First-principles data

formula  symmetry  theory  result  lab value
Mn5Si3-type Y5Si3  -  optB86b-vdW  lattice constant a 8.415 Å; lattice constant c 6.325 Å  a = 8.429, c = 6.352 Å (Mn5Si3 type)
beta-Ga2Se3  Cc, no. 9  revPBE  lattice constant a 6.913 Å; lattice constant b 12.233 Å; lattice constant c 6.844 Å; cell angle β 108.36 degrees  a = 6.66 Å (diffraction structure determination, on the paper's own axes)
Sb5O7I  P21/c, no. 14  r2SCAN0  lattice constant a 6.827 Å; lattice constant b 12.979 Å; lattice constant c 13.616 Å; cell angle β 120.79 degrees  -
CsLu7Se11  Cmce  r2SCANh  lattice constant a 15.989 Å; lattice constant b 13.896 Å; lattice constant c 19.572 Å  a = 15.849, b = 13.858, c = 19.509 Å (293 K, diffraction, on the paper's own axes)